Calculated properties

When rhombohedral CdGa$_2$O$_4$ (R3m, #160) is calculated with HSE06, the theoretical minimum direct band gap is 2.582 eV, the Hill-averaged shear modulus G$_H$ is 51.35 GPa, the VRH-averaged elastic modulus E is 140.4 GPa, the C$_{11}$ is 271.9 GPa, the C$_{12}$ is 135.2 GPa and the C$_{13}$ is 117.6 GPa. Experimentally, CdGa2O4 (Fd-3m) has a band gap of 3.5 eV (powder, diffuse reflectance). When monoclinic Cd$_2$PbSSe$_2$ (Cm, #8) (cell parameters taken from HgCd$_2$SSe$_2$) is calculated with DD-RSH-CAM, the theoretical minimum direct band gap is 2.540 eV. When CCl3F3Si (C2/m) (at 2 GPa) is calculated with DSH, the theoretical minimum direct band gap is 10.36 eV. When ScAl3N4 (R3m) (-2.25% biaxial strain in the (11-20) plane) is calculated with LDA, the theoretical minimum direct band gap is 3.121 eV.